{"compound": "MgSi10C10", "space_group": "R3m", "method": "hybrid DFT (HSE06)", "theoretical bandgap energy [eV]": 2.20}
{"compound": "Pt(SO4)2", "space_group": "P-3", "method": "hybrid DFT (HSE06)", "theoretical bandgap energy [eV]": 3.40}
{"compound": "orthorhombic HgO", "method": "r2SCAN+U", "theoretical bandgap energy [eV]": 1.62, "experiment": "band gap = 1.9 eV (montroydite)"}
{"compound": "LiGaGe2P4", "space_group": "I-42m, #121", "method": "hybrid DFT (HSE06)", "theoretical bandgap energy [eV]": 1.15}
{"compound": "Ti3S4", "space_group": "P63/m, #176", "method": "DFT (r2SCAN)", "theoretical bandgap energy [eV]": 0.00}
{"compound": "NaSmCoTaO6", "space_group": "Pmn21, #31", "method": "hybrid DFT (HSE06)", "remark": "4f levels left out", "theoretical bandgap energy [eV]": 3.29}
{"compound": "patrónite (VS4)", "method": "hybrid DFT (HSE06)", "theoretical bandgap energy [eV]": 2.47, "experiment": "band gap = 1.0 eV (approximate)"}
{"compound": "Ti7MnFe16Si8", "space_group": "Fm-3m, #225", "method": "DFT (r2SCAN)", "theoretical bandgap energy [eV]": 0.00}
{"compound": "Lu3Ga2Al3O12", "space_group": "Ia-3d", "method": "r2SCANh", "theoretical bandgap energy [eV]": 6.14}
{"compound": "KBOF3", "space_group": "P-1", "method": "r2SCAN+rVV10", "theoretical bandgap energy [eV]": 4.97}
{"compound": "Lu2SiO5", "space_group": "P21/c, #14", "method": "hybrid DFT (HSE06)", "theoretical bandgap energy [eV]": 6.35, "experiment": "Lu2SiO5 (C2/c): optical gap = 6.6 eV (8 K)"}
{"compound": "Ca2PbGeTe4", "space_group": "Pm, #6", "method": "hybrid DFT (HSE06)", "theoretical bandgap energy [eV]": 1.39}
{"compound": "BaSnSeS2", "space_group": "Pnma, #62", "method": "DD-RSH-CAM with spin-orbit coupling", "theoretical bandgap energy [eV]": 1.25}
{"compound": "BaSe2", "space_group": "C2/c, #15", "method": "hybrid DFT (HSE06)", "theoretical bandgap energy [eV]": 1.62}
{"compound": "SrHgO2", "space_group": "R-3m, #166", "method": "hybrid DFT (HSE06)", "theoretical bandgap energy [eV]": 4.01}
{"compound": "Ga5As5H5I2BrCl2", "space_group": "Pmn21, #31", "method": "HSE06+D3", "theoretical bandgap energy [eV]": 2.42}
{"compound": "Bi2SeS2", "space_group": "R3m, #160", "method": "hybrid DFT (HSE06)", "theoretical bandgap energy [eV]": 1.07}
{"compound": "Ca3SnTe4", "space_group": "Pm-3m, #221", "method": "hybrid DFT (HSE06)", "theoretical bandgap energy [eV]": 0.70}
{"compound": "As2O3", "space_group": "P21, #4", "method": "DD-RSH-CAM with spin-orbit coupling", "theoretical bandgap energy [eV]": 5.91, "experiment": "As2O3 (monoclinic, P21/c): band gap = 4.0 eV"}
{"compound": "Ag3TaSe4", "space_group": "P-43m, #215", "method": "r2SCANh", "theoretical bandgap energy [eV]": 2.46}
{"compound": "Fe3Rh", "space_group": "Pm-3n, #223", "method": "DFT (r2SCAN)", "theoretical bandgap energy [eV]": 0.00}
{"compound": "Zn2GeP2Te", "space_group": "I-4m2, #119", "method": "hybrid DFT (HSE06)", "theoretical bandgap energy [eV]": 0.70}
{"compound": "Sr4SbNSe", "space_group": "I4mm", "method": "hybrid DFT (HSE06)", "theoretical bandgap energy [eV]": 1.61}
{"compound": "InGa2AlS4", "space_group": "P3m1, #156", "method": "TASK", "theoretical bandgap energy [eV]": 2.36}
{"compound": "TlLaO3", "space_group": "Pnma, #62", "method": "G0W0 with spin-orbit coupling", "theoretical bandgap energy [eV]": 2.04}
{"compound": "SnONH", "space_group": "P21/m, #11", "method": "HSE06+D3", "theoretical bandgap energy [eV]": 3.29}
{"compound": "Ba2YGaO5", "space_group": "P21/c", "method": "hybrid DFT (HSE06)", "theoretical bandgap energy [eV]": 5.20}
{"compound": "Ta2AsTe", "space_group": "P-6m2, #187", "method": "r2SCAN+rVV10", "theoretical bandgap energy [eV]": 0.00}
{"compound": "LuSc2Pt3", "space_group": "Cmmm, #65", "method": "DFT (r2SCAN)", "theoretical bandgap energy [eV]": 0.00}
{"compound": "NiAs-type MgTe", "space_group": "P63/mmc, #194", "method": "hybrid DFT (HSE06)", "theoretical bandgap energy [eV]": 1.50, "experiment": "MgTe (phase not stated): band gap = 3.6 eV"}
{"compound": "CaAlGeN3", "space_group": "Cc, #9", "method": "r2SCAN+rVV10", "theoretical bandgap energy [eV]": 3.83}
{"compound": "Na2Zn4W4SiO16F6", "space_group": "C2/m, #12", "system": "NSP calculation", "method": "r2SCANh", "theoretical bandgap energy [eV]": 4.43}